With r2SCAN, we obtain for Va_O^0 in B1 ZnO (32-site supercell) an average outward movement of the atoms coordinating the defect site of -0.067 Å and a maximum host-atom displacement Δr_max of 0.067 Å.
With PBEsol, we obtain for a neutral Fe vacancy in marcasite FeTe2 (Pnnm) (24-atom cell) a density of electronic states g(E) within roughly 0.4 eV on either side of the Fermi level of 0.472 states/eV per atom.
With PBE+D3(BJ), we obtain for an atomically thin sheet of InGa3Se4 (Cm, #8) (thickness of 2 layers) a ⟨dNN⟩ of 2.497 Å, a thickness excluding van der Waals radii of 13.17 Å and an average spacing between neighboring layers of 8.075 Å.
With revPBE, we obtain for Va_Ta^0 in ferroelectric LiTaO3 (40-atom host supercell, chemical potentials taken from the elemental phases) (remark: doubtful: it includes the strain energy of another functional's geometry) a formation enthalpy of 17.55 eV.
With PBEsol, we obtain for NbNi2In(110) (P4/mmm, #123) (8.9 Å thick film) a ⟨dNN⟩ of 2.512 Å, a separation of the film's two opposite outermost atomic planes of 7.106 Å and a minimum atomic pair distance r_min of 2.396 Å.
Calculations on ZrTa2C3 (I4/mmm, #139) with LDA (remark: doubtful: it includes the strain energy of another functional's geometry) yield an enthalpy of formation of -0.82 eV/atom.
Calculations on rock-salt SrTe (Fm-3m) with vdW-DF-C09 yield an average volume per atom of 35.9 Å3/atom.
Calculations on P_Al^0 (site 1 of 2) in AlGaP2 (P-4m2, #115) (24-atom host supercell, chemical potentials taken from the elemental phases) with PET-OMat-S (machine-learned potential) yield a formation enthalpy of 2.95 eV.
Calculations on Sb substituting for Ge (5-fold site) in LaIrGe3 (I4mm) (1 in 15) with r2SCAN+SOC yield a density of electronic states g(E) within roughly 0.4 eV on either side of the Fermi level of 0.301 states/eV per atom.
As measured, InTe (P63/mmc) has a band gap of 2.1 eV (film, 1 layer, scanning tunnelling spectroscopy). With LDA (VWN), we obtain for a sheet of InTe (P63/mmc) (2 layers) a computed lowest direct bandgap of 0.957 eV.
With PBE, we obtain for a (110)-oriented surface of thortveitite (Sc2Si2O7) (C2/m, #12) (5.1 Å thick film) (remark: doubtful: it includes the strain energy of another functional's geometry) a surface energy γ of 0.86 J/m^2.
With SCAN, we obtain for a neutral O vacancy (4-fold site) in Ba2LaTaO6 (C2/m) (30-atom cell, from the pure elements) (remark: doubtful: it includes the strain energy of another functional's geometry) a formation enthalpy of 6.91 eV.
In the lab, BaAu5 (P6/mmm) shows a = 5.69, c = 4.54 Å (CaZn5 type). With PBEsol, we obtain for BaAu5 (P6/mmm, #191) (remark: doubtful: the k-mesh, or the interpolation on it, may be too coarse) a lattice parameter along the a axis of 5.697 Å, a c-axis length of 4.563 Å, a volumetric mass density of 14.53 g/cm^3, a ⟨dNN⟩ of 2.892 Å and an average distance d_avg from Ba to the 18 nearest atoms of 3.529 Å.
Calculations on InGaTe5(100) (I-4, #82) (7.9 Å thick film) with PBEsol yield a ⟨dNN⟩ of 2.669 Å, a separation of the film's two opposite outermost atomic planes of 7.045 Å and a minimum atomic pair distance r_min of 2.575 Å.
Calculations on Te_Sb^0 in rhombohedral Sb2Te3 (R-3m, #166) (35-site supercell) with PBE+D3(BJ) yield a computed ε(lowest unoccupied) − ε(highest occupied) of 0.000 eV.
In experiments on AlN (P63mc), the electron affinity is 1.9 eV. With PBEsol, we obtain for cubic AlN(110) (F-43m, #216) (7.7 Å thick film) a CBM depth below vacuum of 3.21 eV.